Simulation summary

| formula | symmetry | system | functional | remark | result | experiment |
|---|---|---|---|---|---|---|
| TiRuWN3 | P-6 | - | PBEsol | - | average DOS within approximately ±0.2 eV of the Fermi level 0.443 states/eV per atom; Voigt–Reuss–Hill shear modulus 103.4 GPa; polycrystalline Young's modulus (Hill) 281.7 GPa; C11 608.1 GPa; C12 187.1 GPa; C13 163.7 GPa | - |
| CdZn2STe2 | I-4m2 | - | HSE06 | - | heat of formation -0.65 eV per atom | - |
| Lu2AsPO8 | I-4m2 | - | r2SCAN | - | atomic volume 12.1 Å3/atom | - |
| Ba3Ti2S7 | I4/mmm | with the lattice vectors of Ba3Hf2S7 | revTPSS | doubtful: the gap is so narrow that the bands may be crossed or inverted | calculated Eg (direct) 0.291 eV | - |
| CoPb2 | I4/mcm | - | optB88-vdW | - | heat of formation 0.28 eV per atom | - |
| V6CN5 | Amm2 | - | HSE06 | - | atomic volume 9.0 Å3/atom | - |
| Sc4ZrO4 | I4/m | with the lattice vectors of Sc4ZrN4 | WC | - | calculated VBM–CBM gap 0.00 eV | - |
| Ge2Si2C | R3m | +2.4% (0001) biaxial strain | r2SCAN | - | lowest zone-center optical phonon frequency (negative if imaginary) 56.70 cm^-1 | - |
| SrCaPt3Zn | R3m | -0.75% strain applied along the [1-100] axis | r2SCAN | without LO-TO splitting | highest-frequency Γ mode without LO–TO splitting 218 cm^-1 | - |
| YIr2Sn | I4/mmm | - | r2SCAN | without LO-TO splitting | highest-frequency Γ mode without LO–TO splitting 227 cm^-1 | - |
| ScGaZnO4 | R3m | +1.5% (0001) biaxial strain | LDA (VWN) | - | calculated Eg (direct) 2.454 eV | - |
| La2AgNiSb2 | P-6m2 | - | r2SCAN | - | c-axis resistivity–mean free path product 37.45 10⁻¹⁶ Ω m² | - |
| TaCo3S4 | P-43m | - | PBEsol+SOC | not the ground state | net magnetization 0.75 μ_B/atom | - |
| CdIn2S4 | I-4 | - | LAK | - | calculated VBM–CBM gap 2.37 eV | CdIn2S4 (spinel, Fd-3m): band gap 2.28 eV (300 K, indirect, allowed, optical) |
| NaLiCdTiO4 | I-4 | -3% (001) biaxial strain | PBEsol | - | atomic volume 13.1 Å3/atom | - |
| In6PN4Sb | P3m1 | - | PET-MAD-S 1.6 (machine-learned potential) | - | atomic volume 19.8 Å3/atom | - |
| K2Pt3Se4 | Fmmm | - | PET-OMat-S (machine-learned potential) | - | heat of formation -0.66 eV per atom | - |
| ordered K0.5Rb0.5AlO2 | I-4 | - | M06-SX | - | calculated VBM–CBM gap 6.07 eV | - |
| ordered Cd0.5Zn0.5S0.5Se0.5 | P3m1 | - | PBEsol | - | atomic volume 23.5 Å3/atom | - |
| Ti6SeO5 | P-62m | +1% (10-10) biaxial strain | GFN1-xTB (tight binding) | without LO-TO splitting | highest-frequency Γ mode without LO–TO splitting 355 cm^-1 | - |
| HfTi2N2 | Immm | at 7.5 GPa | PBEsol | - | lowest zone-center optical phonon frequency (negative if imaginary) 164.0 cm^-1 | - |
| WB2 | R-3m | - | r2SCAN | - | atomic volume 9.1 Å3/atom | WB2 (P6/mmm): volume 8.03 Å³/atom (diffraction) |
| Sn2Te3 | R-3m | - | r2SCAN+rVV10 | - | calculated VBM–CBM gap 0.00 eV | - |
| NbNiPd | I4mm | - | SCAN+rVV10 | - | atomic volume 14.2 Å3/atom | - |
| SrGa2Se2Te2 | Cccm | - | r2SCAN | - | atomic volume 30.7 Å3/atom | - |
| ordered HgS0.25Se0.5Te0.25 | P4/mmm | with the lattice vectors of Pb4SSe2Te | PBEsol | - | average DOS within approximately ±0.2 eV of the Fermi level 0.712 states/eV per atom | - |
| ordered PtSi1.5Ge0.5 | Pm | - | r2SCAN | - | mean bond length at the Ge site for 4-fold coordination 2.525 Å; mean bond length at the Si site for 4-fold coordination 2.443 Å | - |
| SrLa2AlC | P4/mmm | - | HSE06 | - | average DOS within approximately ±0.2 eV of the Fermi level 0.934 states/eV per atom; Voigt–Reuss–Hill shear modulus 27.20 GPa; polycrystalline Young's modulus (Hill) 68.82 GPa; C11 81.16 GPa; C12 58.37 GPa; C13 18.33 GPa | - |
| BaYSe2F | P4/mmm | - | r2SCAN | - | heat of formation -2.88 eV per atom | - |
| Ca2AuIn | P4/mmm | - | r2SCAN | - | ρ 6.275 g/cm3; average nearest-neighbor distance 3.180 Å; average distance from the Au site to its 8 nearest neighbors 3.124 Å | - |
| SrPdSn2Si | I4mm | - | PBEsol | - | C33 110.8 GPa; C44 36.20 GPa; Voigt-Reuss-Hill Poisson ratio ν_VRH 0.324; longitudinal wave velocity of the polycrystalline aggregate 4.128 km s⁻¹; transverse sound velocity vt of the polycrystalline aggregate 2.108 km s⁻¹; Debye temperature from elastic constants 247.5 K | - |
| Mg5Au | P4/mmm | - | MACE-MPA-0 (machine-learned potential) | - | heat of formation -0.20 eV per atom | - |